Computed values

| Crystal | Symmetry | Functional | Mean atomic volume at room temperature (r²SCAN, lattice vibrations included) [Å^3/atom] | expt. |
|---|---|---|---|---|
| phenacite-type germanium nitride | - | r2SCAN, at 300 K with vibrations | 12.41 | - |
| ε-titanium monoxide | - | r2SCAN, at 300 K with vibrations | 10.37 | TiO (Fm-3m): volume = 9.11 Å³/atom (diffraction) |
| Y<sub>5</sub>Ru<sub>2</sub>O<sub>12</sub> | C2/m | r2SCAN, at 300 K with vibrations | 13.21 | - |
| ordered Na<sub>0.25</sub>Li<sub>2.75</sub>P | P3m1 | r2SCAN+rVV10, at 300 K with vibrations | 15.73 | - |